First-principles data

Calculations on K8LiAlP4 (space group C2/m) with PBE+D3(BJ) (remark: doubtful: it includes the strain energy of another functional's geometry) yield an enthalpy of formation of -0.3 eV/atom.
When CuSO4 (Pnma) is measured, the formation enthalpy is -771.4 kJ/mol (298 K). Calculations on CuSO4 (copper sulfate) (space group Cmcm) with GGA-PBEsol yield an enthalpy of formation of -1.1 eV/atom.
With r²SCAN, we obtain for NaCu3TiSe4 (space group P-43m) an enthalpy of formation of -0.8 eV/atom.
Calculations on a free-standing 2D crystal of AlVSe2Te2 (space group Pm) (1L) with DFT-LDA (remark: doubtful: it includes the strain energy of another functional's geometry) yield an enthalpy of formation of -0.4 eV/atom.
With SevenNet-l3i5 (machine-learned potential), we obtain for ZnCd2Mn3Te6 (space group P312) (remark: not the ground state) an enthalpy of formation of -0.1 eV/atom.
Calculations on TaNbN2 (space group P-6m2) with DFT-LDA (remark: doubtful: it includes the strain energy of another functional's geometry) yield an enthalpy of formation of -1.5 eV/atom.
Calculations on PbSiGe6 (space group Amm2) with GGA-PBEsol yield an enthalpy of formation of 0.1 eV/atom.
With r2SCAN+D4, we obtain for a free-standing 2D crystal of Al3BN4 (remark: doubtful: it includes the strain energy of another functional's geometry) an enthalpy of formation of -0.9 eV/atom.
Calculations on NaLiAg8Cl10 (space group P-1) with SCAN (remark: doubtful: it includes the strain energy of another functional's geometry) yield an enthalpy of formation of -0.9 eV/atom.
With PET-OMat-S (machine-learned potential), we obtain for Sc3InAlN5 (space group Imm2) an enthalpy of formation of -1.3 eV/atom.
Calculations on ilmenite-type calcium stannate with MACE-MPA-0+D3(BJ) (machine-learned potential) yield an enthalpy of formation of -2.5 eV/atom.
With PET-OMat-S+D3(BJ) (machine-learned potential), we obtain for a free-standing 2D crystal of BiSb5Se3Te6 (space group Cm) (1L) an enthalpy of formation of -0.1 eV/atom.
With DFT-LDA, we obtain for La10Sn6ICl (space group P-31m) (remark: doubtful: it includes the strain energy of another functional's geometry) an enthalpy of formation of -1.0 eV/atom.
With WC, we obtain for TiPtNiAl3 (space group Amm2) (remark: doubtful: it includes the strain energy of another functional's geometry) an enthalpy of formation of -0.6 eV/atom.
With MACE-MPA-0 (machine-learned potential), we obtain for K3RbCd4Cl12 (space group Im-3m) an enthalpy of formation of -1.5 eV/atom.
Calculations on ordered Hf0.5Zr0.5I4 (space group P2) with PW91 (remark: doubtful: it includes the strain energy of another functional's geometry) yield an enthalpy of formation of -1.1 eV/atom.
With GGA-PBEsol, we obtain for trigonal cesium antimony bromide an enthalpy of formation of -1.3 eV/atom.
Measurements on PtGe (Pnma) find a formation enthalpy of -91 kJ/mol (by direct synthesis calorimetry). With GGA-PBE, we obtain for MnP-type platinum monogermanide (space group Pnma) an enthalpy of formation of -0.5 eV/atom.
With r²SCAN, we obtain for InScGaAlO6 (space group R3) (remark: doubtful: it includes the strain energy of another functional's geometry) an enthalpy of formation of -2.7 eV/atom.
Experimentally, K2WCl6 (Fm-3m) has a formation enthalpy of -1380 kJ/mol (single crystal, 298 K). With GGA-PBEsol, we obtain for K2WCl6 (potassium hexachlorotungstate(IV)) (space group Fm-3m) (remark: doubtful: it includes the strain energy of another functional's geometry) an enthalpy of formation of -1.4 eV/atom.
With PBEsol+SOC, we obtain for TiWAl3Sn (space group Fdd2) (remark: doubtful: it includes the strain energy of another functional's geometry) an enthalpy of formation of 0.0 eV/atom.
With PW91, we obtain for Na4BaSrCd2Sb4 (space group Pm) (remark: doubtful: it includes the strain energy of another functional's geometry) an enthalpy of formation of -0.6 eV/atom.
With SevenNet-l3i5 (machine-learned potential), we obtain for ordered Zr0.5Ti0.5Si (space group Pmn21) an enthalpy of formation of -0.8 eV/atom.
With optB88-vdW, we obtain for In2GaAl3Sb5As (space group Cm) an enthalpy of formation of -0.2 eV/atom.